Calculated properties

Calculations on O5SnW (space group Pm) with PBEsol (remark: doubtful) yield a conduction-band effective mass of 0.47 m0. With SevenNet-l3i5 (machine-learned potential), we obtain for Co2FePt (space group Cm) (remark: without LO-TO splitting) a maximum zone-center phonon frequency (no LO-TO splitting) of 296 1/cm. Calculations on Pb6S3Se2Te (space group P2/m) with PET-OMat-S (machine-learned potential) yield a compression modulus of 47 GPa. Calculations on Mn6AuGaC2 (space group P4/mmm) (-0.5% biaxial strain in the (100) plane) with r2SCAN yield a DOS at the Fermi level of 0.428 states/eV per atom, a spin polarization near the Fermi level of -32.41 % and a largest on-site spin moment of 2.985 Bohr magnetons. As measured, ZrO2 (Fm-3m) has a volume of 10.99 Å³/atom (diffraction). Calculations on c-zirconium oxide with r2SCAN yield a cell volume per atom of 11.0 Å³ per atom. With PBE, we obtain for CrB-type strontium monosilicide (+1.2% equibiaxial strain in (100)) a density of states N(E) averaged over approximately EF ± 0.2 eV of 0.375 states/eV per atom, an elastic strain energy of 2.099 meV atom⁻¹ and a direction-averaged in-plane stress σip (positive for tension) of 0.986 GPa. With Stillinger-Weber (force field), we obtain for Cd4Hg4S7Se (space group Pm) a lowest Γ-point phonon frequency excluding acoustic modes (imaginary reported as negative) of 45.04 1/cm. When PtRb2S2 (Immm) is measured, the volume is 26.33 Å³/atom (diffraction). Calculations on PtRb2S2 (space group Immm) with PET-OMAD-S (machine-learned potential) yield a cell volume per atom of 25.6 Å³ per atom. Calculations on ordered Sn0.5Si0.5C (space group P63mc) with PBE+D3 yield an elastic stiffness constant C13 of 49.57 GPa, an elastic stiffness constant C33 of 392.4 GPa and an elastic stiffness constant C44 of 104.1 GPa. In experiments on NbC (NaCl type, Fm-3m), the band gap is 0 eV (a metal, no gap). With SCAN, we obtain for NbC (space group P63/mmc) a computed Eg of 0.00 eV. Calculations on ordered Sn0.25Ge0.375Si0.375 (space group P3m1) with LAK yield an enthalpy of formation of 0.13 eV/atom. As measured, unstrained CdP4 (P21/c) has a volume of 20.67 Å³/atom (diffraction). Calculations on cadmium tetraphosphide (space group P21/c) (ε_[001] = +2.25%, uniaxial) with SevenNet-0 (machine-learned potential) yield a cell volume per atom of 21.0 Å³ per atom. Calculations on Al2NiTa (space group I-4m2) (ε_[110] = +2%, uniaxial) with PBE yield a density of states N(E) averaged over approximately EF ± 0.2 eV of 0.785 states/eV per atom, a mean Fermi speed of 3.127 10⁵ m/s, an elastic strain energy of 4.162 meV atom⁻¹ and an axial stress under uniaxial loading (tensile positive) of 4.385 GPa. With SCAN, we obtain for Fe2NiPt (space group Pmmm) (lattice parameters set to Fe2PtPd values) a net spin moment of 1.81 μB/atom. With MACE-MPA-0 (machine-learned potential), we obtain for rock-salt yttrium mononitride (space group Fm-3m) (remark: without LO-TO splitting) a maximum zone-center phonon frequency (no LO-TO splitting) of 198 1/cm. With PBE0@PBE, we obtain for ZrSi2N4 (space group Pm) (on the lattice of GeSi2N4) a computed Eg of 3.46 eV. Experiment gives Li2AgSb (F-43m) a volume of 17.83 Å³/atom (diffraction). Calculations on Li2AgSb (space group Fm-3m) with PET-MAD-S 1.6 (machine-learned potential) yield a cell volume per atom of 17.6 Å³ per atom. With PBE, we obtain for a 2D form of ordered As2S1.5Se1.5 (biaxially strained in plane by +2%) (remark: doubtful) an E_vac − E_VBM of 5.37 eV. Calculations on Mg6O7Zn (space group R-3m) with PBE yield a hole effective mass (harmonic mean over directions) of 1.727 m0. With r2SCAN, we obtain for a 2D form of tellurium monoiodide (biaxially strained in plane by +0.75%) an E_vac − E_VBM of 5.64 eV. Experiment gives HfC (Fm-3m) a formation enthalpy of -218.8 kJ/mol (cubic, 298 K). With LDA, we obtain for rock-salt hafnium monocarbide an enthalpy of formation of -1.03 eV/atom. Calculations on CaO2TeTi (space group P4/mmm) with MACE-MPA-0 (machine-learned potential) yield an isotropic shear modulus μ (Hill approximation) of 29.13 GPa, a Young's modulus (Voigt–Reuss–Hill average) of 77.72 GPa, an elastic stiffness constant C11 of 211.5 GPa, an elastic stiffness constant C12 of 115.3 GPa, an elastic stiffness constant C13 of 8.27 GPa and an elastic stiffness constant C33 of 105.5 GPa. With PBE, we obtain for As5In6Sb (space group Pm) ([010]–[100] shear strain: +3%) an elastic strain energy of 2.151 meV atom⁻¹ and a τ of 0.760 GPa. Measurements on Ge (Fd-3m) find a shear modulus of 56.4 GPa (isotropic-solid value), a Young's modulus of 133 GPa (single crystal, 298 K, whisker, along its axis), a C11 of 128.9 GPa (single crystal, 300 K), a C44 of 66.7 GPa (diamond, 298 K), a transverse speed of sound of 3.26 km/s and a Debye temperature of 370 K (diamond). With PBEsol, we obtain for germanium an isotropic shear modulus μ (Hill approximation) of 43.84 GPa, a Young's modulus (Voigt–Reuss–Hill average) of 108.2 GPa, an elastic stiffness constant C11 of 109.4 GPa, an elastic stiffness constant C44 of 54.93 GPa, an aggregate shear-wave velocity VS of 2.923 km/s and a Debye temperature from elastic constants of 336.6 K.